First-principles data

1. orthorhombic HfTi3O8 [C222]: mBJ electron band mass 0.98 m₀
2. tetragonal TiRh2Al [P4/mmm]: MACE-MPA-0 (machine-learned potential) (remark: doubtful: the cell is unstable against strain in DFT) bulk modulus 192 GPa
3. rock-salt lithium fluoride, +1% biaxial strain in the (001) plane, other dimensions held: RPBE+D3 (remark: without LO-TO splitting) highest optical phonon frequency at Γ 253 1/cm; vs observed: unstrained LiF (Fm-3m): highest zone-centre phonon = 305.2 cm⁻¹
4. cubic PbGe [F-43m]: DFT (PBEsol) average volume per atom 32.0 Å³/atom
5. monoclinic MoCrGe2S2 [P2/m], +1.5% biaxial strain in the (001) plane: DFT (PBEsol) a 6.135 Å, b-axis length 2.862 Å, c 5.995 Å, density ρ 5.701 g/cm^3, average nearest-neighbor distance 2.367 Å, shortest bond length from S to its first coordination sphere 2.231 Å
6. GeSi5 [Imm2], +3% uniaxial strain along [001]: DFT (PBEsol) average volume per atom 20.8 Å³/atom
7. Sn7C [P-43m]: DFT (PBE) (remark: without LO-TO splitting) highest optical phonon frequency at Γ 405 1/cm
8. CaAl2HfO6 [Imm2], at 12 GPa: DFT (PBE) calculated Eg^dir 4.200 eV
9. tetragonal NbO2 (niobium(IV) oxide) [I4_1/amd], +1.5% biaxial strain in the (001) plane: r2SCAN meta-GGA calculated bandgap energy 0.00 eV; vs observed: unstrained NbO2 (I41/a): band gap = 0.88 eV
10. wurtzite copper monoiodide, +1.6% uniaxial strain along [0001], other dimensions held: DFT (PBE) (remark: without LO-TO splitting) highest optical phonon frequency at Γ 128 1/cm; vs observed: unstrained CuI (F-43m): highest zone-centre phonon = 133 cm⁻¹ (single crystal, 80 K, Raman)
11. hexagonal Si3P4 [P6_3/m], at 1.5 GPa: DFT (PBE) calculated bandgap energy 0.00 eV
12. zinc-blende indium monophosphide [F-43m], -1.5% uniaxial strain along [110], other dimensions held: DFT (PBE) lowest Γ-point phonon frequency excluding acoustic modes (imaginary reported as negative) 294.4 1/cm